Calculated properties

## C15 CaIr2, Ni substituting for Ir, 1 out of 16
DFT-PBEsol results
substitutional energy: 0.07 eV

## hcp Cu (P63/mmc), (10-10) surface, 13.1 Å film
DFT (LDA) results
remark: doubtful: it includes the strain energy of another functional's geometry
surface energy: 1.85 J m-2
experimental value: Cu (Fm-3m): mean surface energy 1.6 J/m² (just below melting point, approximate)

## zincblende cadmium sulphide(110) surface (F-43m, #216), 8.2-Å-thick slab
DFT-HSE06 results
calculated direct gap Eg,dir: 2.749 eV
experimental value: bulk CdS (sphalerite, F-43m): band gap 2.42 eV (298 K)

## wurtzite ZnSe (P63mc), Fe substituting for Zn, under +2% of biaxial strain in the (0001) plane, 25% Fe
MS2 results
net magnetic moment of the simulation cell (spin only): 4 μB
highest spin magnetic moment among all atomic sites: 3.326 μB

## tetragonal barium plumbate (I4/mcm, #140), F substituting for O (6-fold site), doped with 8.33% fluorine
WC results
calculated largest energy gap near the Fermi level: 0.306 eV
calculated highest occupied to lowest unoccupied eigenvalue gap: 0.000 eV

## wurtzite InAs (P63mc), (10-10) surface, 3.7 Å film
DFT-r2SCAN results
CBM depth below vacuum: 3.56 eV
experimental value: InAs (cubic, F-43m): electron affinity 4.9 eV

## rocksalt lithium iodide(001) surface, 8.9-Å-thick slab
RPBE results
calculated direct gap Eg,dir: 4.636 eV
experimental value: bulk LiI (Fm-3m): optical gap 5.94 eV (lowest exciton peak)

## tungsten dioxide, film, in (100) orientation,, approx. thickness 10 Å, Se instead of the outermost O
DFT-PBE results
average nearest-neighbor distance: 2.049 Å
thickness excluding van der Waals radii: 11.62 Å
distance from a substituent to the closest unsubstituted atom of the slab: 2.515 Å

## tetragonal ZnSn3O4 (I4mm, #107), nanosheet, 2L
PBE+D3(BJ)+U results
effective mass of electrons: 0.82 m0

## InN (F-43m), (110) surface, 7.1 Å film
DFT (LDA) results
CBM depth below vacuum: 4.99 eV
experimental value: InN (P63mc): electron affinity 5.7 eV

## In2TeSe (R3m), sheet, 1 layer
PET-MAD-S 1.6+D3(BJ) (machine-learned potential) results
formation enthalpy: -0.48 eV atom⁻¹

## Ta2Se (P4/nmm), neutral Se vacancy, 24-atom cell
PBE+D3(BJ) results
DOS near EF (about ±0.4 eV): 0.551 states/eV per atom

## trigonal AlBN2(11-20) surface (P3m1, #156), 4.3-Å-thick slab
HSE06@PBE results
calculated direct gap Eg,dir: 3.189 eV

## zincblende silicon carbide(110) surface, H-passivated thin film, t = 4.6 Å
DFT-PBEsol results
CBM depth below vacuum: 2.51 eV

## delta-tungsten mononitride(11-20) surface, 8.5-Å-thick slab
DFT-PBEsol results
DOS near EF (about ±0.2 eV): 0.528 states/eV per atom

## monoclinic ordered Mg0.5Zn0.5O (Cm, #8), neutral O vacancy (next to 1 Mg and 3 Zn), -2% biaxial strain in the (10-10) plane, 32-atom supercell
DFT-PBE results
average outward movement of the atoms coordinating the defect site: -0.050 Å
displacement d_max of the most displaced host atom: 0.660 Å